DFT results

formula, symmetry, system, method, formation energy [eV per atom], experimental value
trigonal Zn₄SSeTe₂, P3m1, -, LDA, -0.54, -
monoclinic Zn₂CdMgSe₂S₂, C2, -, r²SCAN, -1.03, -
tetragonal Mg₄AsSe₂Cl, I4/mmm, -, GGA-PBEsol, -1.14, -
hexagonal SrO, P6₃/mmc, wurtzite-type initial configuration, LDA, -3.03, "SrO (Fm-3m): formation enthalpy = -592 kJ/mol, or -3.068 eV/atom (298 K, Kubaschewski thermochemical tables)"